PBE+SOC run on 2H-niobium disulphide finished: density of states within about 0.2 eV of the Fermi level = 0.864 states/eV per atom
DFT-PBEsol run on (001) monoclinic Na5Cl3Br2 surface (No. 12), 12.8 Å film finished: ionization potential = 6.6 eV
DFT-r2SCAN run on TaMoTe2Se2, 2D slab (remark: doubtful) finished: work function = 5.2 eV
DFT-PBE run on (010) orthorhombic VPtNi surface (No. 44), 9.1 Å film finished: mean distance to the nearest neighbour = 2.528 Å, distance between the film's outermost nuclei = 7.362 Å, shortest distance between two atoms = 2.474 Å
DFT-PBE run on YAlN2 (P4/mmm) finished: volume = 12 Å³/atom
r2SCAN+rVV10 run on (11-20) hexagonal SrAu2 surface (No. 191), 7.2 Å film finished: work function = 3.5 eV
DFT (LDA) run on As4S3Se3 (Cm) finished: hole mass (harmonic mean over directions) = 0.349 m_e
DFT-PBE run on chalcopyrite copper indium ditelluride finished: volume = 31 Å³/atom [observed: volume = 29.33 Å³/atom (diffraction)]
DFT (LDA) run on PtNiSi2 (Pmc21), (010) surface, 22.9 Å film finished: surface energy = 2.5 J/m2
DFT-r2SCAN run on SnGeSi2O8 (C2) finished: formation energy = -2.3 eV/atom
PET-MAD-S 1.6 (machine-learned potential) run on monoclinic Sn3GeAsS2Cl (No. 6) (remark: doubtful: it includes the strain energy of another functional's geometry) finished: energy of mixing from Sn4AsS2Cl and Ge4AsS2Cl in the Pm structure = -26.94 meV/atom
HSE06@PBE run on W2Se3Te (C2/m) finished: theoretical band gap = 1.3 eV
WC run on hexagonal Li11Mg (No. 187) finished: density of states within about 0.4 eV of the Fermi level = 0.448 states/eV per atom
DFT-PBE run on monoclinic RuPtGeSi (No. 4) finished: bulk modulus = 189 GPa
DFT-PBEsol run on titanium monosilicide, film, in (100) orientation,, about 7 Å thick, with Hf for the outermost Ti finished: work function = 3.7 eV
DFT-PBEsol run on Hf3VN4 (Cmmm) finished: formation energy = -1.7 eV/atom